Within DFT (r2SCAN), Pd3Ni4 (space group R-3m, rhombohedral) (ferromagnetic configuration) (remark: doubtful: it includes the strain energy of another functional's geometry) is found to have an enthalpy of formation of 0.1 eV atom⁻¹.
Within PBEsol+U, ferruccite (sodium tetrafluoroborate) (space group Cmcm, orthorhombic) is found to have a volume per atom of 12 A^3/atom. Experimentally, it has a volume of 12.11 Å³/atom (diffraction).